Calculated properties

At the MACE-MPA-0 (machine-learned potential) level, AuCu (100) [#59] (4.2 Å thick film) shows a γ_surf of 1.1 J/m².
According to SevenNet-0 (machine-learned potential), ordered Mg₀.₅Zn₀.₅Sc₂N₂F₂ [#216] has a ΔH_mix relative to MgSc₂N₂F₂ (F-43m) and ZnSc₂N₂F₂ (F-43m) of -22.70 meV per atom, a Poisson's ratio ν_H in the Hill approximation of 0.377, a polycrystalline longitudinal sound velocity of 6.353 km s⁻¹, a transverse acoustic velocity v_T in polycrystalline form of 2.819 km s⁻¹ and an elastic-constant Debye temperature T_D of 397.9 K.
At the GGA-PBEsol level, ordered In₀.₈Al₀.₂P₀.₈Sb₀.₂ (100) [#82] (4.7 Å thick film) shows a mean nearest-neighbour distance of 2.491 Å, a separation of the film's two opposite outermost atomic planes of 4.202 Å and a shortest interatomic distance d_min of 2.177 Å.
At the HSEsol level, a (001) film of SiO2 (about 9 Å thick, with Te for the outermost O) shows an electron affinity of 3.9 eV.
According to revPBE, Zn substituting for In in Mo3InTe3 [P63/m] (1 in 4) (remark: doubtful: it includes the strain energy of another functional's geometry) has a substitutional energy of 0.8 eV.
According to GGA-PBE, a sheet of CdHfCl6 [R3] (2 layers) (remark: doubtful: the reference from which the result counts may be unsound) has an electron affinity of 4.3 eV.
According to GGA-PBEsol, CoRuSi₄ (110) [#12] (10.7 Å thick film) has a workfunction of 4.8 eV.
At the GGA-PBEsol level, Au₄In₂Rb (101) [#140] (9.1 Å thick film) shows a mean nearest-neighbour distance of 2.813 Å, a separation of the film's two opposite outermost atomic planes of 8.340 Å and a shortest interatomic distance d_min of 2.661 Å.
At the LDA level, the (001) surface of CoPdSi2 [P21] (13.8 Å film) shows a workfunction of 5.0 eV.
According to r²SCAN, As₃Ga₄In₂N₃ [#8] has an a of 12.85 Å, a cell length b of 3.698 Å, a c lattice constant of 9.633 Å and a lattice angle β of the conventional cell of 109.2 °.
At the GGA-PBEsol level, a thin film exposing the (100) face of AlLi₂O₄V (≈10-Å-thick layer with the outermost V substituted by Cr, indices in the ordered crystal's lattice basis) shows a magnetic moment of 0.3 μB per atom.
At the r²SCAN+D3(BJ)-ATM level, a neutral Mg antisite on the Sc site in CsCl-type MgSc (supercell of 32 atoms) shows a density of states within about 0.4 eV of the Fermi energy of 0.961 states/eV per atom.
At the GGA-PBEsol level, B₂Fe₃Ni (110) [#42] (5.4 Å thick film) shows a γ_surf of 2.9 J/m².
At the GGA-PBEsol level, CoCuNi (100) [#44] (6.2 Å thick film) shows a magnetic moment of 0.8 μB per atom.
According to HSE03, the (110) surface of Pb2SSe [P4/mmm] (8.9 Å film) has a calculated E_gap of 1.0 eV. Experiment gives bulk PbS0.5Se0.5 (alloy, Fm-3m) a band gap of 0.33 eV (300 K).
According to GGA-PBEsol, Si substituting for P (site 4 of 5) in In4GaP5 [R3m] (20% Si) has an a of 4.109 Å, a c lattice constant of 50.67 Å, a mean distance between the dopant and its 4 nearest neighbours of 2.508 Å and a relative change in volume per atom of 1.509 %.
According to PBE0@PBE, NaCl-type OSr has a calculated E_gap of 5.8 eV. Measurements on it find a band gap of 6.0 eV.
At the GGA-PBEsol level, Al2NP [R3m] (remark: doubtful: it includes the strain energy of another functional's geometry) shows a heat of formation of -0.7 eV atom⁻¹.
At the GGA-PBEsol level, LiPd₂Sn (110) [#225] (8.9 Å thick film) shows a γ_surf of 1.0 J/m².
According to PET-OMat-S (machine-learned potential), S substituting for N in Hf2Mo2CN [Cmmm] (1 in 4) has a substitutional energy of 2.3 eV.
At the r²SCAN level, NiPdSi₂ [#25] shows a heat of formation of -0.4 eV atom⁻¹.
According to GGA-PBE, Ag₃CuO₂ [#72] has a density ρ of 7.683 g/cm^3, a mean nearest-neighbour distance of 2.137 Å, an a of 6.565 Å, a cell length b of 9.231 Å, a c lattice constant of 5.980 Å and an avg. distance from Cu to its 4 NNs of 2.075 Å.
According to GGA-PBE, B20 CoSi (001) (8.9 Å thick film) has a workfunction of 4.5 eV. In experiments on CoSi (P213), the work function is 4.87 eV (polycrystal).
According to vdW-DF2, MnSb₂Si [#156] has a magnetic moment of 0.8 μB per atom.
According to LDA, NbSSe₅TaW [#8] has a calculated E_gap of 0.0 eV.
According to GGA-PBE, CsCl-type CuY has a density of states within about 0.4 eV of the Fermi energy of 0.726 states/eV per atom, a direction-averaged ω_p of 5.050 eV and a product of resistivity and electron mean free path, averaged over directions of 11.62 10⁻¹⁶ Ω m².
At the LDA level, scheelite-type O₄PbW (001) [#88] (11.9 Å thick film) shows a calculated E_gap of 2.8 eV. When bulk O4PbW (I41/a) is measured, the band gap is 4.7 eV (thermoluminescence and photocurrent).
According to r²SCAN+D4, Bi2Te3 [R-3m] has a cell volume per atom of 35 Å3/atom. Measurements on it find a volume of 33.87 Å³/atom (diffraction).
At the r²SCAN level, Al₄Co₆TaTi [#25] (remark: doubtful: it includes the strain energy of another functional's geometry) shows a heat of formation of -0.5 eV atom⁻¹.
According to revPBE+D3(BJ), a sheet of BiTeI [P3m1] (1 layer) has a cleavage energy of 0.4 J/m².
At the LDA level, an atomically thin sheet of ordered GaS₀.₅Se₀.₅ (remark: doubtful) shows an IP of 6.4 eV.
At the MACE-MPA-0 (machine-learned potential) level, half-Heusler HfNiSn (110) (8.6 Å thick film) shows a γ_surf of 1.6 J/m².